{"formula": "triclinic ordered Si1.5Ge0.5N2O", "sg": "P1", "xc": "SevenNet-0 (machine-learned potential)", "average volume per atom [Å^3/atom]": 12.6}
{"formula": "monoclinic ordered GeS0.5Se0.5", "sg": "P2_1/m", "case": "two-dimensional structure, 1L", "xc": "HSE06@PBE", "IP [eV]": 5.07, "expt.": "GeS0.5Se0.5 (alloy, Pnma): ionisation energy = 5.6 eV (XPS)"}
{"formula": "monoclinic ordered CdAs0.5P1.5", "sg": "C2", "xc": "PBEsol", "computed largest energy gap near the Fermi level [eV]": 0.652, "computed energy of the lowest unoccupied state relative to the highest occupied state [eV]": 0.652}
{"formula": "Hf4Te7Se", "case": "sheet", "xc": "PBE", "work function [eV]": 4.73}
{"formula": "TiP", "sg": "P63/mmc", "case": "(11-20) surface, 8.6 Å film", "xc": "PBEsol", "work function [eV]": 4.31}
{"formula": "trigonal InB5N6", "sg": "P31m", "xc": "PBE", "remark": "doubtful: it includes the strain energy of another functional's geometry", "ΔHf [eV per atom]": -0.65}
{"formula": "trigonal ordered Si2Ge0.5Sn0.5C", "sg": "P3m1", "xc": "PET-MAD-S 1.6 (machine-learned potential)", "polycrystalline shear modulus in the Voigt-Reuss-Hill approximation [GPa]": 59.44, "Hill Young's modulus EH [GPa]": 150.2, "stiffness matrix element C11 [GPa]": 180.5, "stiffness matrix element C12 [GPa]": 63.06, "stiffness matrix element C13 [GPa]": 55.40, "stiffness matrix element C33 [GPa]": 250.3}
{"formula": "cubic ruthenium monoaluminide", "sg": "P2_13", "case": "(0 0 1) face, slab thickness = 4.8 Å", "xc": "LDA", "specific surface energy [J/m2]": 2.27}
{"formula": "As4S2OSe3", "case": "two-dimensional structure", "xc": "PBE", "remark": "doubtful", "IP [eV]": 5.20}
{"formula": "tetragonal CoMnV2", "sg": "P4/mmm", "xc": "vdW-DF-cx", "computed energy gap [eV]": 0.00}
{"formula": "V3Bi2", "sg": "R-3m", "xc": "r²SCAN", "average DOS within approximately ±0.4 eV of the Fermi level [states/eV per atom]": 0.832}
{"formula": "tetragonal nickel(IV) oxide", "sg": "I4/m", "case": "(1 1 0) face, slab thickness = 20.0 Å", "xc": "PET-MAD-S 1.6 (machine-learned potential)", "specific surface energy [J/m2]": 0.75}
{"formula": "orthorhombic Sn5MgO6", "sg": "Pmm2", "case": "two-dimensional structure, 2L", "xc": "HSE06@PBE", "remark": "doubtful", "IP [eV]": 4.36}
{"formula": "InAlPAs", "sg": "P3m1", "case": "(11-20) surface, 4.1 Å film", "xc": "GLLB-SC", "computed energy gap [eV]": 3.50}
{"formula": "KO3Cl phase II", "sg": "R3m", "case": "(11-20) face, slab thickness = 8.6 Å", "xc": "PBEsol", "electron affinity (EA) [eV]": 1.19}
{"formula": "rhombohedral ordered Mg0.75Zn0.25O", "sg": "R-3m", "xc": "WC", "computed largest energy gap near the Fermi level [eV]": 3.362, "computed energy of the lowest unoccupied state relative to the highest occupied state [eV]": 3.362}
{"formula": "cubic GaB3As4", "sg": "P-43m", "xc": "LDA", "computed energy gap [eV]": 0.38}
{"formula": "B2 IrLu", "case": "neutral iridium vacancy (V_Ir), simulation box of 32 atoms", "xc": "PBEsol", "remark": "doubtful: the average over energy may be far from the value at the Fermi level itself, and can even change the other way", "average DOS within approximately ±0.4 eV of the Fermi level [states/eV per atom]": 0.426}
{"formula": "monoclinic Ir2MoRuSi8", "sg": "P2/m", "xc": "PW91", "remark": "doubtful: it includes the strain energy of another functional's geometry", "ΔHf [eV per atom]": -0.20}
{"formula": "orthorhombic PdTiSi2", "sg": "Pmn2_1", "xc": "PBEsol", "average DOS within approximately ±0.4 eV of the Fermi level [states/eV per atom]": 0.453}
{"formula": "CdZn5O6", "sg": "Pmm2", "case": "neutral Zn vacancy (site 2 of 3), 24-atom cell", "xc": "PBE", "average displacement of first-nearest-neighbor atoms away from the defect site [angstrom]": 0.201, "maximum change in position of a host atom [angstrom]": 0.255}
{"formula": "monoclinic ordered W0.375Mo0.625N", "sg": "Cm", "case": "vanadium at the tungsten position (site 1 of 3), 1/6 substitution", "xc": "r²SCAN", "average DOS within approximately ±0.4 eV of the Fermi level [states/eV per atom]": 0.401}
{"formula": "hexagonal caesium lithium sulphate", "sg": "P6_3", "case": "neutral oxygen interstitial (O_i), simulation box of 28 atoms", "xc": "PBE0@PBE", "computed largest energy gap near the Fermi level [eV]": 6.882, "computed energy of the lowest unoccupied state relative to the highest occupied state [eV]": 6.882}
{"formula": "tetragonal Ca4PBiO", "sg": "I4mm", "case": "neutral phosphorus vacancy (V_P), simulation box of 35 atoms", "xc": "vdW-DF-cx", "remark": "doubtful: a missing or small moment may come from starting with too little spin, or none", "net μ_spin per cell [Bohr magnetons]": 0.000, "maximum site-projected spin moment [Bohr magnetons]": 0.000}
{"formula": "indium monoarsenide", "case": "neutral indium vacancy (V_In), simulation box of 32 atoms", "xc": "HSE06+D4", "remark": "doubtful: the moment doesn't fit the electron count, so bands are partly filled on this k-mesh", "computed energy of the lowest unoccupied state relative to the highest occupied state [eV]": 0.000, "net μ_spin per cell [Bohr magnetons]": 0.750, "maximum site-projected spin moment [Bohr magnetons]": 0.037}
{"formula": "Th2SiGeO8", "sg": "I-4m2", "xc": "PBEsol", "mh* (harmonic average over directions) [mₑ]": 1.377, "polycrystalline shear modulus in the Voigt-Reuss-Hill approximation [GPa]": 56.29, "Hill Young's modulus EH [GPa]": 152.1, "maximum zone-centre vibrational frequency of the computational cell [cm^-1]": 875.2, "excess enthalpy over a mechanical mixture of I41/amd ThSiO4 and I41/amd ThGeO4 [meV per atom]": 4.754, "νH": 0.351}
{"formula": "NaTiWO4", "case": "neutral Na vacancy in a sheet, 28-atom cell", "xc": "r²SCAN", "remark": "doubtful", "work function [eV]": 6.73}
{"formula": "monoclinic TiLa2MgO6", "sg": "P2_1/c", "case": "(0 1 0) face, slab thickness = 5.6 Å", "xc": "PBE", "computed energy gap [eV]": 3.32}
{"formula": "ordered BiSbSe0.5S0.5Te2", "case": "two-dimensional structure", "xc": "HSE06", "remark": "doubtful", "electron affinity (EA) [eV]": 4.86}
{"formula": "orthorhombic NbZr2CN2", "sg": "Imm2", "xc": "LDA", "remark": "doubtful: it includes the strain energy of another functional's geometry", "ΔHf [eV per atom]": -1.58}
{"formula": "orthorhombic Zr3SiO8", "sg": "Cmmm", "case": "niobium at the zirconium position (Nb_Zr) (site 2 of 2), 1/6 substitution", "xc": "optB88-vdW", "net μ_spin per cell [Bohr magnetons]": 1, "maximum site-projected spin moment [Bohr magnetons]": 0.755}
{"formula": "orthorhombic zinc germanium dinitride", "sg": "Pna2_1", "case": "(0 1 0) face, slab thickness = 9.6 Å", "xc": "PBE", "remark": "doubtful: it includes the strain energy of another functional's geometry", "specific surface energy [J/m2]": 1.60}